β1-Ni3Si: calculated and measured properties

Band gap. Measurements give 0 eV (metallic, no gap). Calculations give 0.00 eV with LDA, 0.00 eV with vdW-DF-C09, 0.00 eV with SG4, 0.00 eV with SCAN+rVV10, 0.00 eV with LDA (VWN), 0.00 eV with HSE12s, 0.00 eV with HSE03, 0.00 eV with HSE06, 0.00 eV with PBEsol, 0.00 eV with PBE, 0.00 eV with SCAN, 0.00 eV with TM, 0.00 eV with MS-PBEl and 0.00 eV with r2SCAN.

Formation energy. Measurements give -149 kJ/mol, or -0.386 eV/atom (formation enthalpy, 298 K), -149.1 kJ/mol, or -0.3863 eV/atom (formation enthalpy, 298 K) and -35.5 kcal/mol, or -0.385 eV/atom (formation enthalpy, 298 K). Calculations give -0.448 eV/atom with PET-OMat-S (machine-learned potential), -0.389 eV/atom with optB88-vdW, -0.4 eV/atom with PBE0, -0.547 eV/atom with LDA, -0.428 eV/atom with r²SCANh, -0.541 eV/atom with revTPSS, -0.403 eV/atom with HSE06, -0.427 eV/atom with RPBE, -0.461 eV/atom with rev-vdW-DF2, -0.451 eV/atom with r²SCAN+rVV10, -0.529 eV/atom with PBEsol, -0.457 eV/atom with optB86b-vdW, -0.457 eV/atom with PBE and -0.437 eV/atom with r2SCAN.

Resistivity at 300 K. Measurements give 93 μΩ cm (293 K) and 80 μΩ cm (295 K, lower end of the range 80–90 quoted in a review's table). Calculations give 36.36 μΩ cm with r2SCAN and 35.72 μΩ cm with PBEsol.